First-principles data

1. HfZrS4, nanosheet: HSE06@PBE E_vac − E_VBM 6.89 eV
2. tetragonal Ba2ZrSnO6 in P4/mmm: PBE (remark: without LO-TO splitting) highest-frequency Γ mode without LO–TO splitting 678 cm^-1
3. Mo2SeS3, nanosheet, +0.8% uniaxial strain along a shortest lattice vector: Stillinger-Weber (force field) strain energy 0.559 meV atom⁻¹, uniaxial stress as force per unit width (positive for tension) 0.768 N/m
4. wurtzite gallium mononitride in P63mc: GFN1-xTB (tight binding) volume 13.0 Å³/atom; vs observed: volume = 11.52 Å³/atom (diffraction)